With WC, we obtain for tetragonal Li6SbAs [P4/nmm] (2/2 SL) a cell volume per atom of 15.8 A^3/atom.
Calculations on tetragonal PtCu2In [I-4m2] with SevenNet-0 (machine-learned potential) (remark: without LO-TO splitting) yield a highest-frequency Γ mode without LO–TO splitting of 178 1/cm.
Calculations on tetragonal Ir2NiGa [P4/mmm] with DFT-PBEsol yield a θ_D from the mean sound velocity of 337.6 K.
Calculations on monoclinic Co2NiSi3P6 [C2] (at p = 4 GPa) with DFT-r2SCAN yield a cell volume per atom of 16.0 A^3/atom.
Calculations on monoclinic SnPb3F4Br4 [Cm] (+0.8% axial strain in the [010] direction) with DD-RSH-CAM+SOC yield a computed E_g^dir of 3.457 eV.
Calculations on tetragonal CaPdCuGa2 [I-4m2] with DFT (LDA) (remark: doubtful: it relaxed to a cell whose proportions differ from the given one's by over 8%) yield a cell volume per atom of 17.2 A^3/atom.
With MACE-MPA-0 (machine-learned potential), we obtain for 3R-AgInO2 (-1% axial strain in the [11-20] direction) (remark: without LO-TO splitting) a highest-frequency Γ mode without LO–TO splitting of 523 1/cm. In the lab, unstrained AgInO2 (3-layer polytype, R-3m) shows a highest zone-centre phonon of 614 cm⁻¹ (powder, Raman).
With DFT-r2SCAN, we obtain for hexagonal Ti2AlO [P63/mmc] a formation energy per atom of -1.61 eV per atom.